First-principles data

ZrTaPt (space group #129); r²SCAN; density of electronic states g(E) within roughly 0.2 eV on either side of the Fermi level 0.632 states/eV per atom
Mg2NbPd3 (space group P4/mmm), +2% biaxial strain in the (100) plane; HSE (remark: without LO-TO splitting); highest-frequency Γ mode without LO–TO splitting 273 1/cm
AgInTe2 (space group I-42m); GGA-PBEsol; atomic volume 32.9 A^3/atom [measured: AgInTe2 (I-42d): volume 33.02 Å³/atom (diffraction)]
Cs₂LiAlCl₆ (space group #225), at 1.5 GPa; GGA-PBEsol (remark: without LO-TO splitting); highest-frequency Γ mode without LO–TO splitting 350 1/cm
Pd2AuZn3 (space group P4/mmm); HSE; atomic volume 14.8 A^3/atom
Co₁₀TiAl (space group #44); DFT-LDA (remark: doubtful: it includes the strain energy of another functional's geometry); excess enthalpy over a mechanical mixture of P6̄2m Co₅Al and P6̄2m Co₅Ti 20.43 meV atom⁻¹
ordered ZnS₀.₇₅Se₀.₂₅ (space group #115), at 4 GPa; r²SCAN; wavenumber of the lowest-lying optical phonon at the Brillouin zone centre (negative if imaginary) 65.35 1/cm; average ε∞ 5.671; isotropically averaged refractive index n(λ → ∞) 2.381; refractive index difference ne − no -0.003
Cu5Si (space group R32); DFT-LDA; computed band gap 0.00 eV
RuAu (space group #129); HISS; computed band gap 0.00 eV
CdAl₂GeSbAs₃ (space group #8); PET-OMat-S (machine-learned potential); Debye temperature from elastic wave velocities 280.8 K
SOI₂ (space group #11); PBEsol+D3(BJ); atomic volume 26.0 A^3/atom
stishovite (SiO2) (space group P42/mnm), -1% uniaxial strain along [100]; HSE06+BSE; BSE refractive index at 589 nm 1.851 [measured: unstrained SiO2 (stishovite, P42/mnm): refractive index 1.799 (at 589 nm, single value)]